Calculated properties

tetragonal TiPtHg [P4/nmm, No. 129], at the lattice parameters of TiPtAu / MACE-MPA-0 (machine-learned potential) (remark: without LO-TO splitting) / highest optical phonon frequency at Γ 215 cm⁻¹
hexagonal Zr2AgAuZn2 [P-6m2, No. 187], at p = 7.5 GPa / PBEsol (remark: without LO-TO splitting) / highest optical phonon frequency at Γ 252 cm⁻¹
orthorhombic TiPb [Cmcm, No. 63] / HSE06 (remark: without LO-TO splitting) / highest optical phonon frequency at Γ 268 cm⁻¹
trigonal CdHgZn2Te4 [P3m1, No. 156] / HSE06 (remark: without LO-TO splitting) / highest optical phonon frequency at Γ 182 cm⁻¹
rhombohedral TaSe2 (tantalum(IV) selenide) [R-3m, No. 166], uniaxial ε_[11-20] = -2.25%, ε_⊥ = 0 / HSE06+D3(BJ) (remark: without LO-TO splitting) / highest optical phonon frequency at Γ 295 cm⁻¹
trigonal In3Ga5Se5S3 [P3m1, No. 156], (0001) in-plane biaxial strain of +1.5%, no out-of-plane cell relaxation / r2SCAN+D3(BJ) (remark: without LO-TO splitting) / highest optical phonon frequency at Γ 310 cm⁻¹
LuAu2GaS4 [I-4] / r2SCAN+D4 (remark: without LO-TO splitting) / highest optical phonon frequency at Γ 352 cm⁻¹
TaNb5N6 [P-62m] / PBEsol (remark: without LO-TO splitting) / highest optical phonon frequency at Γ 663 cm⁻¹
Zr2TiS3H3I3 [Cm], on the lattice of Zr2TiS3H3Br3 / rVV10 (remark: without LO-TO splitting) / highest optical phonon frequency at Γ 1248 cm⁻¹
rhombohedral NaLi2BiCl6 [R3, No. 146] / HSE06 (remark: without LO-TO splitting) / highest optical phonon frequency at Γ 273 cm⁻¹
Ta4WRu3 [P4/mmm] / PBEsol (remark: without LO-TO splitting) / highest optical phonon frequency at Γ 203 cm⁻¹
trigonal TaSi2C3 [P3m1, No. 156] / PET-OMat-S (machine-learned potential) (remark: without LO-TO splitting) / highest optical phonon frequency at Γ 790 cm⁻¹
WP2 [Cmc21], +1% biaxial strain in the (100) plane / r2SCAN (remark: without LO-TO splitting) / highest optical phonon frequency at Γ 530 cm⁻¹ [observed: unstrained WP2 (Cmc21): highest zone-centre phonon = 550 cm⁻¹ (single crystal, Raman scattering)]
orthorhombic In5P4Sb [Imm2, No. 44], -1.2% isotropic strain within the (100) plane / MACE-MPA-0 (machine-learned potential) (remark: without LO-TO splitting) / highest optical phonon frequency at Γ 328 cm⁻¹
rhombohedral Na2HfSeO6 [R-3, No. 148], at the lattice parameters of Na2HfTeO6 / HSE06 (remark: without LO-TO splitting) / highest optical phonon frequency at Γ 812 cm⁻¹
orthorhombic WO2Cl2 (tungsten dioxydichloride) [Pmc21, No. 26], -3% isotropic strain within the (100) plane / rVV10 (remark: without LO-TO splitting) / highest optical phonon frequency at Γ 1011 cm⁻¹
Rb2TeBr4 [I4/mmm] / LDA (remark: without LO-TO splitting) / highest optical phonon frequency at Γ 169 cm⁻¹
rhombohedral Cd5Sn3Se8 [R-3m, No. 166] / r2SCAN (remark: without LO-TO splitting) / highest optical phonon frequency at Γ 155 cm⁻¹
tetragonal NaHgSbS4 [I-4, No. 82] / HSE12s (remark: without LO-TO splitting) / highest optical phonon frequency at Γ 392 cm⁻¹
tetragonal AgAlTe2 (silver aluminium telluride) [P-4m2, No. 115] / r2SCAN (remark: without LO-TO splitting) / highest optical phonon frequency at Γ 341 cm⁻¹
trigonal CrHfWN3 [P3m1, No. 156] / PET-OMat-S (machine-learned potential) (remark: without LO-TO splitting) / highest optical phonon frequency at Γ 624 cm⁻¹
Ba2N2F [C2/c], +1% biaxial strain in the (001) plane / PBEsol (remark: without LO-TO splitting) / highest optical phonon frequency at Γ 1327 cm⁻¹
cubic NbRuAs [F-43m, No. 216] / PBEsol (remark: without LO-TO splitting) / highest optical phonon frequency at Γ 249 cm⁻¹
rhombohedral In3Ga2As4Sb [R3m, No. 160], +2% isotropic strain within the (0001) plane / BEEF-vdW (remark: without LO-TO splitting) / highest optical phonon frequency at Γ 236 cm⁻¹
Ag7Si [Fm-3m] / HSE06 (remark: without LO-TO splitting) / highest optical phonon frequency at Γ 174 cm⁻¹
tetragonal RhSn2 [I4/mcm, No. 140], +1% isotropic strain within the (110) plane / r2SCAN (remark: without LO-TO splitting) / highest optical phonon frequency at Γ 218 cm⁻¹
rhombohedral HgAl4Sb4S [R3m, No. 160] / HSE06 (remark: without LO-TO splitting) / highest optical phonon frequency at Γ 448 cm⁻¹
monoclinic Sc6Bi2PS3 [C2/m, No. 12] / PBEsol (remark: without LO-TO splitting) / highest optical phonon frequency at Γ 319 cm⁻¹
monoclinic SnGeSi [C2/m, No. 12], -1.6% isotropic strain within the (100) plane / PBEsol (remark: without LO-TO splitting) / highest optical phonon frequency at Γ 445 cm⁻¹
rhombohedral GeSe (germanium monoselenide) [R-3m, No. 166] / r2SCAN+rVV10 (remark: without LO-TO splitting) / highest optical phonon frequency at Γ 258 cm⁻¹ [observed: GeSe (gamma, hexagonal layered, P63mc): highest zone-centre phonon = 269 cm⁻¹ (Raman spectroscopy)]
rhombohedral PbSnS2 [R3m, No. 160] / HSE06 (remark: without LO-TO splitting) / highest optical phonon frequency at Γ 250 cm⁻¹
trigonal MgPb3Sn2Se6 [P3m1, No. 156], +1.8% shear, axes [11-20] and [1-100] / r2SCAN (remark: without LO-TO splitting) / highest optical phonon frequency at Γ 236 cm⁻¹